DFT results

compound & space group & theory & result & experiment \\
\hline
PbLaO2Cl & Cmcm & DFT (r2SCAN) & electronic contribution to the dielectric constant from r2SCAN 4.56 & - \\
KF3 & I4/mcm & r²SCAN+rVV10 & pressure derivative of the average refractive index (dn/dP) 20.44 10⁻³ per GPa; maximum M2 (longitudinal acoustic mode) 39.64 10⁻¹⁵ s³/kg; largest Brillouin scattering figure of merit n⁷p²/ρv 1221.4 10⁻⁹ m² s/kg & - \\
SiO2 & #33 & hybrid DFT (HSE06) & computed direct gap Eg^dir 7.59 eV & SiO2 (P42/mnm): optical gap 8.75 eV (single crystal, 290 K, optical absorption threshold) \\
AgPb2CdO6 & #65 & DFT (r2SCAN) & site magnetic moment (max.) 0.25 Bohr magnetons; μ0M 0.00 T; unsigned degree of spin polarisation at EF 0.0 %; energy by which FM order is favored over the best competing order -13 meV per magnetic atom & - \\
matlockite-type SrBrF & P4/nmm & r²SCAN, quasi-harmonic to first order & r²SCAN orientation-averaged coefficient of linear thermal expansion at 300 K 23.7 10⁻⁶/K; mode-averaged Grüneisen parameter at 300 K calculated with the r²SCAN functional 1.50 & - \\
LiCaCu2P2 & #164 & DFT (r2SCAN) & magnetic moment 0.00 μ_B/atom & - \\
Cs2Sn2O3 & #166 & DFT (LDA) & mean atomic volume 24.1 Å^3/atom & Cs2Sn2O3 (Pnma): volume 26.63 Å³/atom (diffraction) \\
AcBiO2Se & I4mm & DFT (r2SCAN) & formation energy per atom -2.20 eV/atom & - \\
La4Rh3 & #220 & PBEsol, quasi-harmonic to first order & mean linear CTE (300–1000 K, PBEsol) 12.3 10⁻⁶/K; average linear thermal expansion coefficient at 300 K (PBEsol) 12.1 10⁻⁶/K; PBEsol Grüneisen parameter γ at 300 K 1.44; thermal pressure coefficient αK_T at 300 K (PBEsol) 2.41 MPa/K & - \\
Lu2NbRu2Os & #123 & DFT (r2SCAN) & mean atomic volume 17.4 Å^3/atom & - \\
Li2ZrTeO6 & R3 & DFT (r2SCAN) & high-frequency relative permittivity 3.97; lowest optical phonon frequency at Γ 175 cm⁻¹; max. Gamma-point phonon frequency (incl. LO/TO splitting) 831 cm⁻¹; mean polar phonon frequency 223 cm⁻¹ & - \\
HfTiBr4 & #59 & hybrid DFT (HSE06) & computed direct gap Eg^dir 1.03 eV & - \\